Computed values

Crystal, Symmetry, System, observed, Functional, Remark, ω_max(Γ) [cm-1]
rhombohedral ordered Cd₀.₂Zn₀.₈Se₀.₈Te₀.₂, "R3m, #160", at 2 gigapascals, -, GAM, without LO-TO splitting, 218
bixbyite Ga₂O₃, -, -, "Ga2O3 (C2/m): highest zone-centre phonon = 767 cm⁻¹ (at room temperature, by Raman scattering, on a single crystal)", DFT (r2SCAN), without LO-TO splitting, 724
orthorhombic Mg₂GeZnO₄, "Pmm2, #25", -, -, rVV10, without LO-TO splitting, 581
tetragonal RbAg₂H₂F, "I4/mmm, #139", -, -, hybrid DFT (HSE06), without LO-TO splitting, 1398
NbIrSn, F-43m, -, -, hybrid DFT (HSE06), without LO-TO splitting, 200
rhombohedral ordered Ga₀.₈Al₀.₂As₀.₆Sb₀.₄, "R3m, #160", under biaxial strain of -1.2% in the (101̄0) plane, -, DFT (PBEsol), without LO-TO splitting, 363
RhCuTe4, P2/m, at 4 GPa, -, DFT (PBEsol), without LO-TO splitting, 220
CaS2, C2/c, -, -, DFT-LDA, without LO-TO splitting, 412
tetragonal ZrRuAu₂, "P4/mmm, #123", -, -, DFT (PBEsol), without LO-TO splitting, 192
monoclinic LuWO₄, "P2/c, #13", -, -, DFT (r2SCAN), without LO-TO splitting, 837
hexagonal LaTeF, "P6₃/mmc, #194", -, -, PET-MAD-S 1.6 (machine-learned potential), without LO-TO splitting, 248
cubic CsRbNaAlH₆, "F4̄3m, #216", under biaxial strain of +0.5% in the (001) plane, -, DFT (r2SCAN), without LO-TO splitting, 1462
CaAuMgSi2, I-4m2, -, -, hybrid DFT (HSE06), without LO-TO splitting, 464
rhombohedral In₇N₂P₄As, "R3m, #160", -, -, DFT (r2SCAN), without LO-TO splitting, 516
NiZrO3, R-3, "+1.5% biaxial strain in the (10-10) plane, other dimensions held", -, DFT (PBEsol), without LO-TO splitting, 618
orthorhombic ZnSiO₃, "Amm2, #38", -, -, DFT (PBEsol), without LO-TO splitting, 980